DFT (r2SCAN) gives a substitutionally disordered alloy of Ca<sub>0.5</sub>Bi<sub>1.5</sub>Ru<sub>2</sub>O<sub>7</sub> in Fd-3m, #227 an average volume per atom of 12.4 Å³/atom. r2SCAN+rVV10 predicts that Y<sub>3</sub>RuI<sub>3</sub> in P2<sub>1</sub>/m, #11 has an average volume per atom of 31.5 Å³/atom. DFT (r2SCAN) gives a substitutionally disordered alloy of Cu<sub>3</sub>As<sub>0.5</sub>Sb<sub>0.5</sub>Se<sub>4</sub> in I-42m, #121 an average volume per atom of 22.0 Å³/atom. DFT (r2SCAN) predicts that Ba4HfO6 in R-3c has an average volume per atom of 18.3 Å³/atom. DFT (r2SCAN) gives BiInO<sub>3</sub> in Pnma, #62 an average volume per atom of 13.7 Å³/atom. Experiment gives BiInO3 (Pnma) a volume of 13.99 Å³/atom (diffraction). r2SCAN+rVV10 predicts that Bi3SbTe6 in P21/m has an average volume per atom of 35.6 Å³/atom. DFT (r2SCAN) predicts that a random alloy of Mg0.35Zn0.65WO4 in P2/c has an average volume per atom of 10.9 Å³/atom. DFT (r2SCAN) predicts that a random alloy of Hf0.233Sm0.767N in Fm-3m has an average volume per atom of 14.9 Å³/atom. DFT (r2SCAN) gives a substitutionally disordered alloy of Cu<sub>2</sub>Cd<sub>0.75</sub>Mn<sub>0.25</sub>SiSe<sub>4</sub> in Pmn2<sub>1</sub>, #31 an average volume per atom of 22.2 Å³/atom. DFT (r2SCAN) gives a substitutionally disordered alloy of Hf<sub>5</sub>Ge<sub>2.25</sub>Sn<sub>0.75</sub> in P6<sub>3</sub>/mcm, #193 an average volume per atom of 19.7 Å³/atom. r2SCAN+rVV10 predicts that In<sub>2</sub>AlSnSe<sub>6</sub> in C2/c, #15 has an average volume per atom of 27.3 Å³/atom. DFT (r2SCAN) predicts that YbCrO3 in Pnma has an average volume per atom of 10.7 Å³/atom. DFT (r2SCAN) predicts that a substitutionally disordered alloy of LaCu<sub>0.5</sub>Pt<sub>0.5</sub>Ge<sub>2</sub> in Cmcm, #63 has an average volume per atom of 20.7 Å³/atom. DFT (r2SCAN) predicts that BiMnO<sub>3</sub> in Pnma, #62 has an average volume per atom of 11.9 Å³/atom. DFT (r2SCAN) predicts that a random alloy of CoNiB in I4/mcm has an average volume per atom of 8.6 Å³/atom. DFT (r2SCAN) predicts that Ti<sub>3</sub>VC<sub>2</sub> in Imma, #74 has an average volume per atom of 12.6 Å³/atom. DFT (r2SCAN) gives a substitutionally disordered alloy of Ca<sub>0.75</sub>Y<sub>0.25</sub>Mn<sub>2</sub>Ge<sub>2</sub> in I4/mmm, #139 an average volume per atom of 18.6 Å³/atom. DFT (r2SCAN) predicts that double perovskite Ba2YSbO6 in Fm-3m has an average volume per atom of 15.0 Å³/atom. r2SCAN+U gives Ca<sub>4</sub>Ti<sub>4</sub>O<sub>11</sub> in P1, #1 an average volume per atom of 11.9 Å³/atom. r2SCAN+U gives a random alloy of Ni0.75Sn0.25O in P1 (remark: The cell didn't keep the structure that is given, since its atoms moved up to 2.6 Å from their sites and it was strained by 18%, so its values are those of a distorted form) an average volume per atom of 11.2 Å³/atom. DFT (r2SCAN) gives a substitutionally disordered alloy of Co<sub>1.5</sub>Pd<sub>0.5</sub>MnAl in Fm-3m, #225 an average volume per atom of 12.3 Å³/atom. DFT (r2SCAN) gives a substitutionally disordered alloy of Lu<sub>0.5</sub>Tb<sub>0.5</sub>VO<sub>4</sub> in I4<sub>1</sub>/amd, #141 an average volume per atom of 13.1 Å³/atom. DFT (r2SCAN) gives a substitutionally disordered alloy of ZrO<sub>1.25</sub>S<sub>0.75</sub> in P2<sub>1</sub>/c, #14 (remark: The cell didn't keep the structure that is given, since its atoms moved up to 1.4 Å from their sites, so its values are those of a distorted form) an average volume per atom of 15.8 Å³/atom. r2SCAN+rVV10 gives 1T-ZrSe<sub>2</sub> an average volume per atom of 25.6 Å³/atom. DFT (r2SCAN) gives a substitutionally disordered alloy of SrZr<sub>0.625</sub>Hf<sub>0.375</sub>O<sub>3</sub> in Pnma, #62 an average volume per atom of 13.8 Å³/atom. r2SCAN+rVV10 gives a random alloy of Zr0.476Ti0.524Te2 in P-3m1 an average volume per atom of 29.0 Å³/atom. DFT (r2SCAN) predicts that zinc-blende BeSe in F-43m has an average volume per atom of 17.2 Å³/atom. r2SCAN+U gives a random alloy of Mo0.25Rh0.75O2 in P42/mnm an average volume per atom of 10.6 Å³/atom. DFT (r2SCAN) gives BaCu(SeO<sub>3</sub>)<sub>2</sub> in Pmn2<sub>1</sub>, #31 an average volume per atom of 15.8 Å³/atom. Experimentally, it has a volume of 15.73 Å³/atom (diffraction). DFT (r2SCAN) gives Ba<sub>3</sub>RuO<sub>7</sub> in P4/mbm, #127 an average volume per atom of 15.6 Å³/atom. r2SCAN+rVV10 predicts that Ba3NbP3O in Pnma has an average volume per atom of 30.0 Å³/atom. DFT (r2SCAN) predicts that a random alloy of In0.75Ga1.25O3 in R-3c has an average volume per atom of 10.8 Å³/atom.